Q: What does r²SCAN give for hexagonal Ta2V3N5 (P-6m2)?
A: The volume per atom is 9.5 Å³ per atom.

Q: What does GGA-PBEsol give for delafossite CuGaO2 (R-3m)?
A: The volume per atom is 10.9 Å³ per atom.
Experiment gives it a volume of 11.32 Å³/atom (diffraction).

Q: What does LDA give for rhombohedral CdGaAsS (R3m)?
A: The average electron effective mass is 0.03 m_0.

Q: What does r²SCAN+rVV10 give for tetragonal LiGaS2 (I-42d)?
A: The volume per atom is 19.7 Å³ per atom.
As measured, LiGaS2 (Pna21) has a volume of 20.01 Å³/atom (diffraction).